[PBEsol] Zr4Nb4Al3Ga in Amm2 (remark: doubtful: the cell and its end members may not have kept one structure): energy of mixing from ZrNbGa and ZrNbAl in the I4/mmm structure = 0.933 meV/atom
[HSE06] PbGe9 in No. 119: energy of formation = 0.09 eV/atom
[rSCAN] fluorite CdF2, ε_[111] = -1.5%, uniaxial: calculated smallest direct gap = 4.073 eV; vs measured: unstrained CdF2 (Fm-3m): smallest direct gap 8.4 eV
[HSE06] MnPdNi10 in No. 12 (remark: doubtful: the cell isn't fully relaxed): volume = 11.8 Å³/atom
[PET-OMAD-S (machine-learned potential)] ScZrRu2 in Fm-3m (remark: without LO-TO splitting): top optical phonon = 258 cm-1
[r²SCAN] Ta2GeSi3 in P4/nmm: resistivity from phonons at 300 K (in the basal plane) = 9.412 μΩ cm, resistivity from phonons at 300 K (along c) = 13.58 μΩ cm, electron-phonon coupling constant λ = 0.295, electrons' mean free path at 300 K = 13.32 nm; vs measured: TaGe0.5Si1.5 (alloy, P6222): resistivity 73 μΩ cm (298 K)
[r²SCAN] In5Ga2P5As2 in No. 160: lowest optical phonon at the zone centre (negative if imaginary) = 31.02 cm⁻¹
[HSE06] AgBO2 in No. 122: calculated band gap = 2.88 eV